Computed values

| compound | space group | system | method | remark | calculated bandgap energy [eV] | measured |
|---|---|---|---|---|---|---|
| La3As2S | No. 71 | - | GAM | - | 0.00 | - |
| ordered PbSe0.5Te0.5 | No. 129 | (100) surface, 8.9 Å film | HSE12 | - | 1.52 | bulk PbSe0.5Te0.5 (alloy, Fm-3m): band gap 0.3 eV (300 K, optical gap) |
| Zr2VCo3 | P63/mmc | - | HSE06 | - | 0.00 | - |
| Li2SrSe2 | P-3m1 | (11-20) surface, 10.7 Å film | HSE12s | - | 3.53 | - |
| ordered Al0.75Ga0.25O | No. 5 | - | r2SCAN0 | - | 3.99 | - |
| FeCo5 | P-3m1 | - | HSE12s | - | 0.00 | - |
| Ta8Nb5 | No. 2 | (100) surface, 5.2 Å film | HSE06 | - | 0.00 | - |
| Pb4Sn2S2TeSe3 | Amm2 | - | r2SCAN | doubtful: the cells may differ in a second way, such as a distortion that only some of them made, so their differences needn't come from the stated change | 0.86 | - |
| PdPtGe | No. 156 | (11-20) surface, 6.1 Å film | HSE06 | - | 0.00 | - |
| Ti2Ag | No. 139 | (101) surface, 8.4 Å film | PBEsol | - | 0.00 | - |
| In3Se2 | Fdd2 | - | HSE06 | - | 0.00 | - |
| ordered Sr0.5Ca1.5Zn | No. 123 | - | HSE06 | - | 0.00 | - |
| Nb5S2 | No. 139 | (110) surface, 7.1 Å film | HSE06 | - | 0.00 | - |
| CdC4N2H4Cl2 | C2/m | (100) surface, 17.3 Å film | MS-B86bl | - | 2.72 | - |
| Co3Si | No. 140 | (101) surface, 8.0 Å film | HSE06 | - | 0.00 | bulk Co3Si (phase not stated): band gap 0 eV (metallic, no gap) |
| monoclinic BaBiO3 | No. 12 | - | r2SCAN | - | 0.26 | - |
| Pb4GeTe5 | No. 79 | (100) surface, 15.0 Å film | HISS | - | 1.51 | - |
| AsPTe3 | No. 12 | - | vdW-DF3-opt1 | - | 0.00 | - |
| RhGaSe3 | No. 11 | - | PBEsol+DMFT | - | 1.04 | - |
| Sc2Hf2PdPt11 | No. 139 | - | MS0 | - | 0.00 | - |
| LaPt4Zn2Al | No. 166 | - | r2SCAN | - | 0.00 | - |
| CoPt5 | No. 189 | (10-10) surface, 8.2 Å film | PBEsol+DMFT | - | 0.00 | - |
| YIr3AlB | No. 194 | - | HSE06 | - | 0.00 | - |
| Pd | No. 166 | (0001) surface, 20.4 Å film | MS1 | - | 0.00 | bulk Pd (Fm-3m): band gap 0 eV (a metal, no gap) |
| PtNi8 | No. 139 | (100) surface, 3.7 Å film | HSEsol | - | 0.00 | - |
| Mg2RuGa | No. 194 | (10-10) surface, 11.2 Å film | HSE06 | - | 0.00 | - |
| ordered PbS0.2Te0.8 | No. 71 | - | r2SCAN | - | 0.84 | - |
| Ir2PdGa3 | No. 123 | (101) surface, 8.4 Å film | r2SCAN+SOC | - | 0.00 | - |
| ordered Sr0.8Ca0.2S | No. 139 | (100) surface, 8.4 Å film | HISS | - | 3.46 | - |
| BaPbZr2O6 | No. 225 | - | MS1 | - | 3.19 | - |
| Ag4Sn | No. 87 | - | HISS | - | 0.00 | - |
| Ta6Ru5Rh | C2/m | (110) surface, 8.1 Å film | r2SCAN | - | 0.00 | - |